Calculations on Ta₂CrCo in Fm3̄m with MACE-MPA-0 (machine-learned potential) yield a mean atomic volume of 15 Å3/atom. As measured, PbF2 (Fm-3m) has a volume of 17.46 Å³/atom (diffraction). Calculations on PbF2 in Fm-3m with PET-OMAD-S (machine-learned potential) yield a mean atomic volume of 17 Å3/atom. Calculations on In₄Al₃As₂Sb₅ in R3m with r2SCAN0+SOC yield a mean atomic volume of 30 Å3/atom. Calculations on SnPbSeTe in Pmm2 with r2SCAN yield a mean atomic volume of 32 Å3/atom. Calculations on Ga2Al4N5P in P3m1 (+1.5% biaxial strain in the (11-20) plane) with r2SCAN yield a mean atomic volume of 12 Å3/atom. With PET-OMAD-S (machine-learned potential), we obtain for Al5NP4 in I-4 a mean atomic volume of 18 Å3/atom. Calculations on Mo₇Cu in P4/mmm with PBEsol yield a mean atomic volume of 15 Å3/atom. With MACE-MPA-0 (machine-learned potential), we obtain for Ba₆InGaO₁₀ in I4̄2m a mean atomic volume of 19 Å3/atom. Calculations on CsTlO₂ in R3̄m (-0.75% biaxial strain in the (0001) plane) with LDA yield a mean atomic volume of 17 Å3/atom. Experiment gives RbAlO2 (Fd-3m) a volume of 15.47 Å³/atom (diffraction). Calculations on rubidium aluminate in I4̄2d with M06-SX yield a mean atomic volume of 16 Å3/atom. Calculations on SrCd₂Al₃ in P6/mmm with r2SCAN yield a mean atomic volume of 22 Å3/atom. Calculations on Ti5Pd in Cmmm (+1% uniaxial strain along [100]) with MACE-MPA-0 (machine-learned potential) yield a mean atomic volume of 17 Å3/atom. Calculations on Zn8AgAu in P2/m with r2SCAN yield a mean atomic volume of 15 Å3/atom. With SCAN+rVV10, we obtain for lithium azide in R3̄m a mean atomic volume of 11 Å3/atom. In the lab, unstrained ZnSe (F-43m) shows a volume of 22.55 Å³/atom (diffraction). With PBEsol, we obtain for cubic zinc(II) selenide (-3% uniaxial strain along [001]) a mean atomic volume of 22 Å3/atom. Calculations on ScNi₂Si₂ in I4/mmm with r2SCAN yield a mean atomic volume of 14 Å3/atom.